First-principles data

crystal; symmetry; method; result; observed
TaNa3O4; P2/c; DFT (r2SCAN); V/N 12.0 Å³/atom; -
CaB2H8; P41212; hybrid DFT (HSE06); computed VBM–CBM gap 7.67 eV; -
Cs2MgHgF6; Fm-3m; PBE0; "computed direct gap Eg^dir 5.82 eV; mass density 5.96 g/cm3; formation energy with respect to competing phases 10 meV per atom"; -
TlAlSe2; I4/mcm; hybrid DFT (HSE06); computed direct gap Eg^dir 1.02 eV; -
ThBaAt6; R3; DFT (r2SCAN); E_form -1.36 eV/atom; -
NiHgLi4O4; R-3m; DFT (r2SCAN); V/N 11.8 Å³/atom; -
ZrPbS3; Pnma; DFT (r2SCAN); "modulus of elasticity in shear 19 GPa; Young's modulus E 48 GPa"; -
MnRbBr3; P63/mmc; DFT (r2SCAN); V/N 31.5 Å³/atom; volume 31.55 Å³/atom (diffraction)
Li3BaMg; I4mm; DFT (r2SCAN); V/N 31.5 Å³/atom; -
Fe2SrAs2; I4/mmm; r2SCAN+rVV10; E_form -0.65 eV/atom; -
FeSc2O5H; Cc; DFT (r2SCAN); V/N 11.5 Å³/atom; -
WFeMn2O6; P1; r2SCAN+U; "largest site-resolved magnetic moment 4.17 μ_B; μ_0M_s 0.00 T; energy advantage of parallel spin alignment over the best alternative arrangement -31 meV per magnetic atom"; -
Na4NiFe3O8; C2/m; DFT (r2SCAN); net magnetic moment μ 0.38 μ_B/atom; -
AcNaTe2; Fm-3m; r2SCAN+rVV10; E_form -1.52 eV/atom; -
Rh2CaAs2; P3221; DFT (r2SCAN); "mass density 6.69 g/cm3; E_coh 4.59 eV/atom; density of states at the Fermi energy 0.037 per eV per atom"; -
ZnPt5Mn2; P4mm; DFT (r2SCAN); net magnetic moment μ 0.00 μ_B/atom; -
Sn4MoHf; I4/mcm; DFT (r2SCAN); "modulus of elasticity in shear 64 GPa; Young's modulus E 161 GPa"; -
Mn2SiN4; Fd-3m; DFT (r2SCAN); net magnetic moment μ 0.00 μ_B/atom; -
MnCoF6; P-1; r2SCAN+U; "mass density 3.93 g/cm3; formation energy with respect to competing phases 33 meV per atom"; -
Zr3Ta2Si3C; P63/mcm; DFT (r2SCAN); V/N 15.9 Å³/atom; -
LuAgK2Cl6; Fm-3m; hybrid DFT (HSE06); "computed direct gap Eg^dir 5.49 eV; mass density 3.21 g/cm3; formation energy with respect to competing phases 23 meV per atom"; -
BiBO3; P63mc; r2SCAN+rVV10; net magnetic moment μ 0.00 μ_B/atom; -
Pd8P; P-62m; DFT-PBEsol; "mass density 11.25 g/cm3; density of states at the Fermi energy 0.97 per eV per atom"; -
Ga4MnCdS8; P-4; r2SCAN+rVV10; computed VBM–CBM gap 2.52 eV; -